Simulation summary

In experiments on Bi2Se3 (tetradymite-type, 6 quintuple layers, R-3m), the optical gap is 0.5 eV (few layers, film, 6 layers, optical absorption).
Q: What does HSE give for an atomically thin sheet of rhombohedral bismuth triselenide (3-layer)?
A: The calculated VBM–CBM gap is 0.79 eV.

Task: estimate the GGA-PBE result for an atomically thin sheet of Sb2Se3 (antimony(III) selenide).
Answer: ionisation energy 5.21 eV

Task: estimate the MEAM (force field) result for a (11-20) slab of AlN (aluminium nitride) (11.0 Å thin film).
Answer: surface energy per unit area 1.79 J m⁻²

Q: What does WC give for a zinc-blende SiGe(110) slab [F-43m] (5.9 Å layer with hydrogen surface passivation)?
A: The ionisation energy is 4.69 eV.

Task: estimate the HSE result for a (001) slab of ZrTiO4 (zirconium titanate) [P2/c] (5.1 Å thin film).
Answer: electron affinity χ 2.67 eV

Q: What does WC give for a neutral missing Na atom in NaHS (sodium bisulfide) [P21/m] (36-site supercell) (remark: doubtful: the moment doesn't fit the electron count, so bands are partly filled on this k-mesh)?
A: The calculated widest gap in the density of states around EF is 3.384 eV and the calculated HOMO-LUMO energy gap ΔEHL is 0.000 eV.

Q: What does PET-MAD-S 1.6 (machine-learned potential) give for the (010) surface of W2MoGeSi5 [Cm] (9.1 Å film)?
A: The surface energy per unit area is 2.07 J m⁻².

Task: estimate the LDA result for SiMoN2H4 [Amm2].
Answer: calculated smallest valence-to-conduction band gap at the same k-point 1.562 eV

Experiment gives MgO (Fm-3m) an electron affinity of 1 eV.
Task: estimate the GGA-PBEsol result for the (110) surface of MgO [Fm-3m] (22.3 Å film).
Answer: electron affinity χ 2.47 eV

Q: What does GGA-PBE give for a neutral missing W atom in a sheet of MoWS4 (36-site supercell)?
A: The ionisation energy is 5.59 eV.

Task: estimate the GGA-PBEsol result for the (11-20) surface of PbSiGe2 [R3m] (8.3 Å film).
Answer: mean nearest-neighbour distance 2.489 Å, separation of the film's two opposite outermost atomic planes 7.568 Å and shortest interatomic distance 2.406 Å

Task: estimate the GGA-PBE result for Cu2CdSn [P-6m2].
Answer: formation enthalpy 0.07 eV per atom

Task: estimate the GGA-PBE result for Ca substituting for Y in YNbO4 [P2/c] (1 in 4).
Answer: total spin magnetic moment of the cell 0.944 μB and maximum site-projected spin moment 0.063 μB

Measurements on BaSe (cubic, Fm-3m) find an ionisation energy of 4.7 eV (298 K, photoelectric threshold).
Task: estimate the PBE0@PBE result for a B1 barium monoselenide(001) slab (10.0 Å thin film).
Answer: ionisation energy 5.22 eV

Task: estimate the PBE+D3(BJ) result for a substitutional Fe impurity at the Nb site in NbWS4 [P-6m2] (substituted fraction x = 1/4) (remark: doubtful).
Answer: cell length a 3.187 Å, c-axis lattice parameter 11.96 Å, average distance from the impurity site to the 6 nearest atoms 2.318 Å and relative change in volume per atom -2.525 %

Task: estimate the GGA-PBEsol result for a substitutional S impurity at the P site in zinc-blende boron monophosphide (substituted fraction x = 1/27) (remark: doubtful).
Answer: energy of substitution 1.51 eV

Q: What does GGA-PBEsol give for a substitutional Si impurity at the B site in calcite-type gallium orthoborate (substituted fraction x = 1/8)?
A: The energy of substitution is 2.59 eV.

Q: What does MACE-MPA-0 (machine-learned potential) give for Cs3Sn2PbBr9 [P-3m1]?
A: The V/N is 41.8 Å³ per atom.

Task: estimate the HSE result for a substitutional In impurity at the Si site in SnSiO4 [C2221] (substituted fraction x = 1/4).
Answer: calculated widest gap in the density of states around EF 3.390 eV, calculated HOMO-LUMO energy gap ΔEHL 0.380 eV, total spin magnetic moment of the cell 1 μB and maximum site-projected spin moment 0.342 μB

Task: estimate the GGA-PBEsol result for GaAl5N6 [P31m].
Answer: formation enthalpy -1.37 eV per atom

Q: What does PW91 give for a substitutional Sn impurity at the B site (site 2 of 3) in GaB3As3Sb [Pmm2] (substituted fraction x = 1/12)?
A: The calculated HOMO-LUMO energy gap ΔEHL is 0.000 eV.

Q: What does GGA-PBEsol give for a (11-20)-oriented slab of Ti (titanium) (approximately 7 Å thick, with Ta on the outermost Ti sites)?
A: The work function is 3.88 eV.

Task: estimate the PET-OMat-S (machine-learned potential) result for Co3Ge2 [P-6m2].
Answer: formation enthalpy -0.10 eV per atom

Experiment gives bulk Al2S3 (P61) a band gap of 4.1 eV.
Q: What does HSE give for a (10-10) slab of Al2S3 (aluminium sulphide) [R-3c] (7.0 Å thin film)?
A: The calculated smallest valence-to-conduction band gap at the same k-point is 3.301 eV.

Q: What does PET-OMAD-S (machine-learned potential) give for a neutral N vacancy (site 3 of 3) in Ta2Nb3N5 [P-6m2] (40-atom cell, from the pure elements)?
A: The formation energy E_f is 3.72 eV.

Q: What does PBE0 give for a neutral missing Se atom (site 1 of 5) in W4Se5Te3 [Pm] (24-site supercell)?
A: The calculated widest gap in the density of states around EF is 1.639 eV and the calculated HOMO-LUMO energy gap ΔEHL is 1.639 eV.

Q: What does r²SCAN give for an Al3NPAs(010) slab [Imm2] (3.7 Å thin film)?
A: The ionisation energy is 5.12 eV.

Task: estimate the r2SCAN+SOC result for indium(II) telluride-II.
Answer: mean density of states in a window of roughly ±0.2 eV centred on EF 0.473 states/eV per atom and average Fermi velocity 9.505 10⁵ m/s

Q: What does r²SCAN give for Hf2MnAs2 [Cm] (remark: doubtful)?
A: The V/N is 18.1 Å³ per atom.

Task: estimate the PBE+D3(BJ) result for a sheet of alpha-MgCl2 [R-3m] (1 layer).
Answer: ionisation energy 8.22 eV

Q: What does RPBE+D3 give for Bi4S3Te3 [Cm]?
A: The CBM effective mass is 0.27 mₑ.

Task: estimate the GFN1-xTB (tight binding) result for a substitutional C impurity at the N site (site 2 of 3) in B4N3As [P3m1] (C doping level: 8.33%).
Answer: mean density of states in a window of roughly ±0.4 eV centred on EF 0.027 states/eV per atom